Calculated properties

GGA-PBE predicts that Mo in Im-3m has a density of states N(E) averaged over approximately EF ± 0.2 eV of 0.639 states/eV per atom and an average electron speed at the Fermi level of 7.783 10⁵ m/s.
r²SCAN gives Ta2LiCsO6 in Fm-3m, cubic an atomic volume of 13.1 Å^3/atom.
GGA-PBEsol predicts that Al2Co3Ti in P-3m1, trigonal has a crystallographic density Dx of 6.593 g/cm3, a mean nearest-neighbour distance of 2.470 angstrom, a cell parameter a of 4.038 angstrom, a cell length c of 4.969 angstrom and a mean radius of the first coordination shell around the cobalt site of 2.604 angstrom.
GGA-PBE predicts that hafnium zirconate in P21/m, monoclinic (+1.12% shear strain between [001] and [010]) has a computed Eg^dir of 4.292 eV.
r²SCAN predicts that ZrNiF6 in Fm-3m, cubic has a magnetization M of 0.25 μB/atom.
GGA-PBE predicts that clinopyroxene TiNaSi2O6 (-0.75% uniaxial strain along [100]) has a magnetization M of 0.10 μB/atom.
GGA-PBEsol gives Ni5PtPd2 in P4/mmm, tetragonal a crystallographic density Dx of 11.98 g/cm3, a mean nearest-neighbour distance of 2.542 angstrom, a cell parameter a of 5.237 angstrom, a cell length c of 3.545 angstrom and an average Pd-site bond length (12 nearest neighbors) of 2.582 angstrom.
MACE-MPA-0 (machine-learned potential) gives RhCo in C2/m, monoclinic a bulk modulus of 220 GPa.
r²SCAN gives a 2D sheet of MoTaO4 an electron work function of 7.50 eV.
GGA-PBEsol predicts that Mg2GeO2Se2 in Cm, monoclinic (-3% uniaxial strain along [010]) has a longest Mg–X distance (X = first-shell neighbor) of 2.122 angstrom and an average transverse strain of 0.279 %.
GGA-PBEsol gives Al3Pd5 in Pbam, orthorhombic a longest Pd–X distance (X = first-shell neighbor) of 3.013 angstrom.
GGA-PBEsol predicts that Pt2GeSi in P21/m, monoclinic has a shortest Si–neighbor distance in the first coordination shell of 2.411 angstrom and a longest Si–X distance (X = first-shell neighbor) of 2.938 angstrom.
LAK gives InScN2 in P4/mmm, tetragonal (-0.5% uniaxial strain along [110]) an atomic volume of 12.4 Å^3/atom.
PBE0@PBE predicts that ZnGa6SiN8 in Pm (at 12 GPa) has a computed Eg^dir of 4.256 eV.
revPBE predicts that Ru2TaTi in Fm-3m, cubic has an average electron speed at the Fermi level of 3.337 10⁵ m/s.
GGA-PBE predicts that TiTaPb2O6 in Fm-3m, cubic (remark: doubtful: it includes the strain energy of another functional's geometry) has a ΔHf of -2.19 eV/atom.
vdW-DF-cx gives Ni2PI in P-6m2 an elastic constant C13 of 73.58 GPa, an elastic constant C33 of 135.5 GPa and an elastic constant C44 of 9.60 GPa.
vdW-DF-cx predicts that WMo3S8 in Imm2 (+1.5% biaxial strain in the (010) plane) has a computed Eg^dir of 1.294 eV.
rev-vdW-DF2 gives Mo3WSe8 in Pmm2, orthorhombic (-1.2% biaxial strain in the (010) plane) a longest Mo–X distance (X = first-shell neighbor) of 2.534 angstrom and an out-of-plane strain normal to (010) of 0.574 %.
GGA-PBE gives rutile TiO2 in P42/mnm (+1.2% biaxial strain in the (110) plane) an atomic volume of 10.9 Å^3/atom. In the lab, unstrained TiO2 (P42/mnm) shows a volume of 10.39 Å³/atom (300 K, diffraction).
GGA-PBEsol predicts that CoFe7 in Im-3m, cubic (+1% biaxial strain in the (001) plane) has an atomic volume of 11.0 Å^3/atom.
PBE+U predicts that BiMn2Sb2O7 in Cmc21, orthorhombic has an atomic volume of 13.8 Å^3/atom.
GGA-PBE gives ZB indium(III) phosphide a GH of 31.31 GPa, an aggregate Young's modulus Y (VRH) of 79.89 GPa, an elastic constant C11 of 86.74 GPa, an elastic constant C12 of 45.65 GPa and an elastic constant C44 of 41.54 GPa. In experiments on it, the shear modulus is 34.3 GPa (isotropic average of measured elastic constants), the Young's modulus is 89 GPa, the C11 is 102.2 GPa (zinc-blende, single crystal, 298 K, average of three measurements, ultrasound velocity), the C12 is 56.1 GPa (298 K) and the C44 is 46 GPa.
r²SCAN predicts that NbW2Mo2 in Cm (+2.4% biaxial strain in the (001) plane) has a longest Nb–X distance (X = first-shell neighbor) of 2.840 angstrom and an out-of-plane strain normal to (001) of -2.138 %.
DFT-LDA predicts that cubic perovskite barium titanium oxide has an atomic volume of 12.3 Å^3/atom. In the lab, BaTiO3 (Pm-3m) shows a volume of 13.61 Å³/atom (diffraction).
PET-MAD-S 1.6 (machine-learned potential) gives CdAgMg2 in Fm-3m, cubic (at 2 GPa) an atomic volume of 18.5 Å^3/atom.
GGA-PBE predicts that anhydrous zinc sulfate in I-4, tetragonal has a computed Eg^dir of 4.960 eV.
GGA-PBEsol gives NbTiO4 in I-4m2, tetragonal (+0.8% uniaxial strain along [110]) a magnetization M of 0.09 μB/atom.
GGA-PBE gives Sc2Ca2O5 in Ima2, orthorhombic an electron effective mass m* of 0.61 m₀.
SCAN gives K2AlBZrO6 in R3m, rhombohedral an atomic volume of 13.8 Å^3/atom.
r²SCAN predicts that Zn5CdSTe5 in P3m1, trigonal has a bulk modulus of 50 GPa.
r²SCAN gives CoNi3Fe3Mn in Pmm2, orthorhombic (at 3 GPa) a magnetization M of 2.00 μB/atom.